Computed values

| crystal | space group | system | functional | remark | result | lab value |
|---|---|---|---|---|---|---|
| cadmium chloride CdCl2 | - | two-dimensional crystal | PBEsol | - | mean distance to the nearest neighbour 2.632 Å; height between the outermost atoms 2.868 Å; lattice constant a 3.822 Å; mean distance from the Cl site to its 3 nearest neighbours 2.632 Å | - |
| monoclinic lithium tantalum arsenide Li7TaAs4 | C2/c, no. 15 | - | PBE | doubtful: it includes the strain energy of another functional's geometry | energy of formation -0.69 eV/atom | - |
| Ni3Cu3Sn2 | Amm2 | - | RPBE | - | density of states within about 0.2 eV of the Fermi level 0.566 states/eV per atom | - |
| L12 PdFe3 | - | spin polarisation off | r2SCAN+rVV10 | - | density of states within about 0.4 eV of the Fermi level 1.827 states/eV per atom | - |
| cubic Mo4GaSe8 | - | (001) plane strained biaxially by +0.8% | PBEsol | doubtful: the smearing may have much effect on the result | spin polarisation near the Fermi level -20.68 %; largest spin moment on one atom 0.169 μB | - |
| tetragonal intermetallic PtAg2Au3 | P4mm, no. 99 | - | EAM (force field) | - | volume 16.5 Å³/atom | - |
| trigonal Pb2SiGe3 | P3m1, no. 156 | - | PET-OMat-S (machine-learned potential) | - | volume 29.4 Å³/atom | - |
| rhombohedral lead zinc selenide PbZnSe2 | R-3m, no. 166 | (0001) plane strained biaxially by -3.6% | SevenNet-l3i5 (machine-learned potential) | - | volume 23.2 Å³/atom | - |
| tungsten molybdenum telluride WMoTe4 | - | two-dimensional crystal | PBEsol | - | electron affinity 3.65 eV | - |
| δ′-Ti2N | I41/amd | +0.75% biaxial strain in the (001) plane | PBEsol | - | lattice constant a 4.139 Å; lattice constant c 8.737 Å; density 4.871 g/cm³; mean distance to the nearest neighbour 2.026 Å; shortest distance from Ti to its first shell of neighbours 2.026 Å; longest distance from Ti to its first shell of neighbours 2.075 Å | unstrained Ti2N (P42/mnm): density = 4.913 g/cm³ (X-ray density); unstrained Ti2N (α, tetragonal, I41/amd): a = 4.14, c = 8.805 Å |
| monoclinic SnGeSi10 | Cm, no. 8 | (010) plane strained biaxially by -2.4% | MACE-MPA-0 (machine-learned potential) | - | energy relative to the unstrained cell 12.93 meV/atom; mean in-plane stress, positive in tension -3.981 GPa | - |
| orthorhombic lutetium rhodium nickel germanide Lu2Rh2NiGe5 | Ibam, no. 72 | - | PBE | - | net moment 0.00 μB/atom | - |
| Fe3Pt2Ni7 | Pmmm | - | MACE-MPA-0 (machine-learned potential) | - | shear modulus (Hill average) 101.7 GPa; Young's modulus (Hill average) 263.7 GPa | - |
| monoclinic W3MoSe5Te3 | Pm, no. 6 | +1.8% [010]/[001] shear strain | PBE+D3(BJ) | doubtful | mean electron mass 0.54 m_e | - |
| β-Ag2Te | P21/c | -1.5% biaxial strain in the (001) plane | SevenNet-l3i5 (machine-learned potential) | - | volume 23.3 Å³/atom | unstrained Ag2Te (P21/c): volume = 22.61 Å³/atom (diffraction) |
| stannite Cu2HgSiTe4 | I-42m | - | r2SCAN+D3(BJ) | - | volume 27.5 Å³/atom | - |